{"compound": "ZrTi3O8", "space_group": "Cmmm", "method": "RPBE", "hole conductivity effective mass (directional harmonic mean) [m0]": 2.784}
{"compound": "gallium aluminum oxide GaAlO3", "space_group": "P21", "system": "uniaxially strained by -0.75% along [100]", "experiment": "GaAlO3 (alloy, R-3c): band gap = 6.45 eV (film, XPS energy-loss onset)", "method": "HSE06@PBE", "calculated minimum vertical band gap [eV]": 5.200}
{"compound": "barium strontium titanium oxide BaSrTi2O6", "space_group": "I4mm", "system": "(001) in-plane biaxial strain of +2.4%, no out-of-plane cell relaxation", "method": "GLLB-SC", "remark": "doubtful", "hole conductivity effective mass (directional harmonic mean) [m0]": 1.350}
{"compound": "zirconium tantalum silicide ZrTaSi2", "space_group": "P21/m", "system": "uniaxial [001] strain of -2.4%, laterally clamped", "method": "PBEsol", "D(E) averaged from about 0.2 eV below to about 0.2 eV above E_F [states/eV per atom]": 0.447, "energy difference ΔE with respect to the unstrained lattice [meV/atom]": 8.314, "stress along the uniaxial loading direction (positive for tension) [GPa]": -7.045}